How well do first-principles methods describe C14H12Cl6Si2 (P-1)?

Volume: calculated: r2SCAN+rVV10 12.99 Å³/atom; PET-OMat-S+D3(BJ) (machine-learned potential) 13.27 Å³/atom; HSE06+D3 13.62 Å³/atom; r2SCAN+D3(BJ) 13.17 Å³/atom | lab: 13.78 Å³/atom (293 K, diffraction)